Simulation summary

Q: What does GW (G₀W₀@r²SCAN) give for tetragonal Li₃VO₄ (space group I4/mmm, #139) (lattice parameters set to Li₃NbO₄ values)?
A: The calculated energy band gap is 1.42 eV.
Experimentally, unstrained Li3VO4 (Pmn21) has an optical gap of 3.87 eV (single crystal, UV-visible transmission edge).

Task: estimate the r²SCAN0 result for CdZnSSe (space group P63mc) (+1% biaxial strain in the (10-10) plane).
Answer: calculated energy band gap 3.06 eV
As measured, Cd0.5Zn0.5S0.5Se0.5 (wurtzite, P63mc) has a band gap of 2.43 eV (film, 300 K, optical transmission).

Task: estimate the PBEsol+D3(BJ) result for monoclinic C₁₀H₈N₂ (space group P2₁/c, #14).
Answer: calculated energy band gap 3.22 eV

Q: What does DFT-HSE06 give for monoclinic ZrTiSSe₃ (space group Pm, #6) (under uniaxial strain of +0.5% in the [001] direction)?
A: The calculated energy band gap is 0.49 eV.

Q: What does DFT-HSE06 give for monoclinic Na₂In₂S₃Te (space group C2, #5) (lattice parameters set to Ag₂In₂S₃Te values)?
A: The calculated energy band gap is 2.91 eV.

Q: What does DFT-PBEsol give for trigonal Sn₂Pb₂SSe₃ (space group P3m1, #156)?
A: The calculated energy band gap is 0.60 eV.

Q: What does DFT-HSE06 give for triclinic NaSbV₄O₁₂ (space group P1̄, #2) (+1% equibiaxial strain in (001))?
A: The calculated energy band gap is 2.39 eV.

Q: What does DFT-r2SCAN give for PtSi2 (space group Pnnm)?
A: The calculated energy band gap is 0.00 eV.

Task: estimate the QSGW result for cubic Hf₃N₄.
Answer: calculated energy band gap 2.06 eV
Experimentally, Hf3N4 (I-43d) has a band gap of 2.05 eV (soft X-ray absorption and emission spectroscopy).

Task: estimate the TASK result for VPt8 (space group I4/mmm).
Answer: calculated energy band gap 0.00 eV

Q: What does r²SCANh give for α-SnSe (space group Pnma) (+1.5% uniaxial strain along [001], other dimensions held)?
A: The calculated energy band gap is 1.31 eV.
Measurements on unstrained SnSe (Pnma) find a band gap of 0.9 eV (indirect).

Q: What does HSE06+D3 give for tetragonal SiTe₂ (space group I4/mcm, #140)?
A: The calculated energy band gap is 0.97 eV.